Computed values

When monoclinic SrAl2O4 (space group C2) (ε_biax = +1.5% in the (010) plane, all other strains zero) is calculated with MGGAC, the calculated smallest direct gap is 5.239 eV. In experiments on unstrained SrAl2O4 (P21), the band gap is 6.5 eV. We ran r²SCAN on tetragonal Y2NBi (space group P4/nmm) and found that its volume is 23 Å³ per atom. We ran PET-OMAD-S (machine-learned potential) on rhombohedral Zr2N (space group R-3m) and found that its volume is 16 Å³ per atom. We ran PBEsol on trigonal Cd2HgZn3Se6 (space group P3m1) and found that its volume is 25 Å³ per atom. When orthorhombic Fe5Ru (space group Cmmm) is calculated with PET-OMat-S (machine-learned potential), the bulk modulus is 150 GPa. When monoclinic KAgO2 (space group C2/m) is calculated with r²SCAN, the volume is 16 Å³ per atom. We ran HSE06 on gamma-TaNO and found that its calculated band gap is 3.4 eV. As measured, it has a band gap of 2.03 eV (powder, optical). When monoclinic K2CaHfS4 (space group P2/m) is calculated with PBEsol (remark: doubtful), the static permittivity is 19. We ran HISS on cubic CuAl (space group Pm-3m) (biaxially strained by +0.8% in the (001) plane) (remark: doubtful) and found that its energy relative to the unstrained cell is 0.387 meV/atom. When monoclinic HfZrPtTeS5 (space group Cm) is calculated with rVV10, the volume is 24 Å³ per atom. We ran r²SCAN+D3(BJ) on monoclinic TeSe2 (space group C2) (uniaxial ε_[010] = +1.6%, ε_⊥ = 0) and found that its calculated band gap is 0.8 eV. When Sc2Ni2Sn (space group Cmmm) is calculated with PBEsol, the lowest optical phonon at the zone centre (negative if imaginary) is 99.67 cm⁻¹. When rhombohedral SrY2P (space group R-3m) is calculated with MACE-MPA-0 (machine-learned potential), the lowest optical phonon at the zone centre (negative if imaginary) is 16.34 cm⁻¹. We ran HSE06 on ZnAl2Se4 (space group P-42m) (+0.75% uniaxial strain along [110]) and found that its volume is 24 Å³ per atom. In experiments on unstrained ZnAl2Se4 (I-4), the volume is 23.58 Å³/atom (diffraction). When orthorhombic ordered BaS0.25Se0.75 (space group Cmmm) (ε_biax = +2.4% in the (100) plane, all other strains zero) is calculated with PBEsol, the static permittivity is 16. When rhombohedral ZnInF6 (space group R-3) (+5.4% shear, axes [0001] and [1-100]) is calculated with r²SCAN, the lowest optical phonon at the zone centre (negative if imaginary) is 108.6 cm⁻¹. When B2PSb (space group R3m) is calculated with optB88-vdW, the calculated smallest direct gap is 0.935 eV. When ZnInAlS4 (space group I-4) (-1.5% biaxial strain in the (100) plane) is calculated with HSE06, the calculated band gap is 3.3 eV. We ran r²SCAN on PdPtGe2 (space group Pmn21) and found that its density of states within about 0.4 eV of the Fermi level is 0.268 states/eV per atom, its highest zone-centre vibration of the computed cell is 246.3 cm⁻¹ and its energy of mixing from PtGe and PdGe in the Pnma structure is -14.36 meV/atom. When trigonal Ti2Sn3S10 (space group P-3m1) is calculated with LDA (remark: without LO-TO splitting), the top optical phonon is 377 cm⁻¹. When hexagonal LaNiZn4 (space group P-6m2) is calculated with OFR2, the volume is 17 Å³ per atom. We ran r²SCAN0 on Cs2CaMgSb2 (space group P-4m2) (on the lattice of Cs2CaMgBi2) and found that its calculated band gap is 2.5 eV. When hexagonal V2Pt3Ir3 (space group P-6m2) is calculated with LDA (remark: doubtful: it includes the strain energy of another functional's geometry), the energy of formation is -0.4 eV per atom. We ran r²SCAN on hexagonal Sc2AsTe (space group P63/mmc) and found that its density of states within about 0.2 eV of the Fermi level is 0.527 states/eV per atom. We ran PET-OMAD-S (machine-learned potential) on tetragonal Zr4TiGa (space group P4/mmm) and found that its volume is 20 Å³ per atom. When HfAuAgZn (space group F-43m) (on the lattice of HfAuCuZn) is calculated with r²SCAN (remark: without LO-TO splitting), the top optical phonon is 167 cm⁻¹. We ran SevenNet-0 (machine-learned potential) on Cd2Mg3ZnTe6 (space group P1) and found that its bulk modulus is 36 GPa. When tetragonal ordered ZnS0.5Se0.25Te0.25 (space group P4mm) is calculated with PBEsol, the energy of formation is -0.4 eV per atom. When cubic perovskite BaMoO3 (space group Pm-3m) is calculated with HSE12s+SOC, the volume is 13 Å³ per atom. We ran PBEsol on tetragonal ordered Sn0.375Ge0.625 (space group P-4m2) (remark: without LO-TO splitting) and found that its top optical phonon is 249 cm⁻¹. We ran r²SCAN on cubic Ta3Ag (space group Pm-3n) and found that its density of states within about 0.2 eV of the Fermi level is 1.463 states/eV per atom. When rhombohedral Al3PO7 (space group R3m) is calculated with HSE06, the calculated band gap is 7.4 eV.